DFT results

[DD-RSH-CAM with spin-orbit coupling] BiSn2Se2I3 (Cmc21): calculated band gap = 1.37 eV
[r2SCAN] cubic LuAu₂Sn (Fm3̄m, cubic): energy of formation = -0.63 eV/atom
[r2SCAN] hexagonal LaNiP (P6̄m2, hexagonal): net moment = 0.00 μB/atom
[r2SCAN+rVV10] orthorhombic CdP₂: energy of formation = -0.18 eV/atom
[r2SCAN, on the structure from HSE06] Cu3PS4 (Pmn21): electronic permittivity in r2SCAN = 8.19
[r2SCAN] monoclinic Sb₂O₃ (P2₁/c, monoclinic): volume = 18.9 Å³/atom; vs lab value: Sb2O3 (Fd-3m): volume = 17.10 Å³/atom (diffraction)
[r2SCAN] Tm5Re2O12 (C2/m): density = 9.83 g/cm³, energy above competing phases = -25 meV/atom
[r2SCAN+U] tetragonal Li₂CrF₄ (I4̄, tetragonal): calculated least direct gap = 2.96 eV
[r2SCAN+U] stibivanite (VSb₂O₅) (C2/c, monoclinic): largest atomic moment = 0.69 μB, magnetisation = 0.00 T, lead of parallel spins over the best other order = -2 meV per magnetic atom
[r2SCAN] La3SbO4(OH) (R3m): energy of formation = -2.93 eV/atom
[r2SCAN] orthorhombic V₃O₅ (Cmcm, orthorhombic): energy of formation = -2.65 eV/atom; vs lab value: V3O5 (P2/c): formation enthalpy = -1933 kJ/mol, or -2.5043 eV/atom (298 K)
[r2SCAN] monoclinic Li₂GeO₃ (C2/m, monoclinic): energy of formation = -2.13 eV/atom